Calculated properties

Compound, Symmetry, Case, Theory, Remark, Result, experiment
beta-copper(I) bromide, -, -, AM05, -, lowest zone-centre optic mode frequency (negative when imaginary) 34.28 1/cm, -
orthorhombic In8As5Sb3, "Pmm2, #25", Pmm2 order with 54% unlike pairs, PET-OMat-S (machine-learned potential), -, bulk modulus 43 GPa, -
ζ-FeZn13, -, -, LDA, -, electronic DOS in a window of about ±0.4 eV centered on the Fermi energy 0.301 states/eV per atom, -
orthorhombic Hf3Zr2N5, "Immm, #71", "-4.5% uniaxial strain along [010], other dimensions held", PBEsol, -, average nearest-neighbor distance 2.157 Å; shortest bond length from Hf to its first coordination sphere 2.157 Å; longest Hf–X distance (X = first-shell neighbor) 2.266 Å, -
trigonal Ti3Mo3Al2C4, "P-3m1, #164", -, LAK, -, electronic DOS in a window of about ±0.4 eV centered on the Fermi energy 0.352 states/eV per atom, -
monoclinic CuCo2GaO4, "C2/m, #12", +1.6% biaxial strain in the (100) plane, LDA, -, electronic DOS in a window of about ±0.2 eV centered on the Fermi energy 0.301 states/eV per atom; strain energy Es 4.331 meV per atom; average in-plane stress (σxx + σyy)/2 (tensile > 0) 4.675 GPa, -
monoclinic Al4S3Se3, "P2/m, #10", -, PBE+D3(BJ), -, formation energy from the elements -0.95 eV atom⁻¹, -
tungsten sulfoselenide, -, ultrathin sheet, PBE, doubtful, ionisation energy 5.22 eV, -
Fe5Co3Pt2, R-3m, -, PET-OMat-S (machine-learned potential), without LO-TO splitting, ω_max(Γ) 249 1/cm, -
monoclinic InGa4AlN6, "Cm, #8", -, PBEsol, -, average volume per atom 11.8 Å³ per atom, -
tetragonal SnSi2C3, "I-4m2, #119", -2.4% biaxial strain in the (001) plane, PBEsol, -, average volume per atom 11.7 Å³ per atom, -
monoclinic Ga5AlP3As3, "Cm, #8", -1% uniaxial strain along [100], PBEsol, -, longest Ga–X distance (X = first-shell neighbor) 2.445 Å; mean transverse strain ε_trans 0.309 %, -
trigonal Hg3STe2, "P3m1, #156", +1.5% uniaxial strain along [0001], PBE+D3, -, lowest zone-centre optic mode frequency (negative when imaginary) 14.51 1/cm, -
monoclinic HfTa3Cr2C6, "C2, #5", spins alternating (001) planes, PBEsol, -, net magnetic moment μ 0.00 μ_B/atom, -
rhombohedral Na2TaNbO6, "R3, #146", -, PBE, -, ρ 5.623 g/cm³; average nearest-neighbor distance 2.025 Å; unit-cell edge length a 5.548 Å; c-axis length 13.82 Å; mean Na-site bond distance (CN = 6) 2.530 Å, -
trigonal MoSSe, "P-3m1, #164", -, rev-vdW-DF2, -, computed band gap 0.67 eV, "MoSSe (Janus 1H monolayer, P3m1): optical gap = 1.75 eV (monolayer, 77 K, photoluminescence)"
monoclinic In4SeS3, "Pm, #6", +1.2% shear strain between [001] and [010], PBE, doubtful: it relaxed to a cell whose proportions differ from the given one's by over 8%, computed direct band gap 1.628 eV, -
La2RuVO6, P4/mmm, at 7.5 GPa, LDA, doubtful, electronic DOS in a window of about ±0.2 eV centered on the Fermi energy 0.505 states/eV per atom; largest on-site spin moment 0.673 μB, -
cubic CoAg, "Pm-3m, #221", -, EAM (force field), without LO-TO splitting, ω_max(Γ) 211 1/cm, -
Ti3W3Sb2, R32, -, PBEsol, -, formation energy from the elements -0.18 eV atom⁻¹, -
Co3Te4, Fd-3m, -, SevenNet-l3i5 (machine-learned potential), -, average volume per atom 21.3 Å³ per atom, -
CdMn6CrO12, R-3, -, PBE+U, -, largest on-site spin moment 3.990 μB, -
Fe3Se4, C2/m, -, PBEsol, -, electronic DOS in a window of about ±0.2 eV centered on the Fermi energy 0.893 states/eV per atom; spin polarisation in the vicinity of the Fermi level -21.50 %; largest on-site spin moment 1.189 μB, "ordered moment = 2.27 μB (monoclinic Cr3S4 type, powder, for Fe, 4.2 K, neutron diffraction)"
monoclinic MnFe3B4, "Pm, #6", -, PBEsol, -, shortest bond length from Fe to its first coordination sphere 2.121 Å; longest Fe–X distance (X = first-shell neighbor) 2.162 Å, -
tetragonal Ba2NbTiO6, "P4/mmm, #123", -, LDA, -, average volume per atom 12.8 Å³ per atom, -
Ruddlesden–Popper Ba3Zr2O7, -, -, LAK, -, computed band gap 3.88 eV, -
rhombohedral Zr2Te3, "R-3, #148", +1% uniaxial strain along [0001], PBEsol, -, electronic DOS in a window of about ±0.2 eV centered on the Fermi energy 0.474 states/eV per atom; strain energy Es 0.387 meV per atom; axial stress under uniaxial loading (tensile positive) 0.606 GPa, -
Mn3Co4, R-3m, -, PBE, doubtful: it includes the strain energy of another functional's geometry, formation energy from the elements 0.16 eV atom⁻¹, -
tetragonal zirconium titanate, "I-4m2, #119", -1% biaxial strain in the (001) plane, rigid-ion Morse (force field), -, lowest zone-centre optic mode frequency (negative when imaginary) 217.9 1/cm, -
hexagonal TlAlCO, "P63mc, #186", -, PBE, -, average volume per atom 13.8 Å³ per atom, -
monoclinic ZrTa2Mo3C6, "P2/m, #10", -, PET-MAD-S 1.6 (machine-learned potential), -, isotropic shear modulus μ (Hill approximation) 92.17 GPa; Hill Young's modulus EH 248.1 GPa, -
orthorhombic Hf2CN, "Pmmn, #59", -, PBE, -, unit-cell edge length a 3.260 Å; unit cell dimension b 4.594 Å; c-axis length 6.528 Å; ρ 13.01 g/cm³; average nearest-neighbor distance 2.282 Å; shortest bond length from N to its first coordination sphere 2.298 Å, -